Simulation summary

Li2BaSi [R-3m]
functional: r2SCANh
volume: 24.4 A^3/atom
expt.: Li2BaSi (Pmmn): volume = 25.00 Å³/atom (diffraction)

tetragonal Na$_4$NpO$_5$ [I4/m]
functional: GGA-PBE
volume: 13.6 A^3/atom
expt.: volume = 13.10 Å³/atom (298 K, diffraction)

tetragonal KCaSb [P4/nmm]
functional: r²SCAN
volume: 39.1 A^3/atom

tetragonal RbLaSe$_4$ [P4/nbm]
functional: GGA-PBE
volume: 31.0 A^3/atom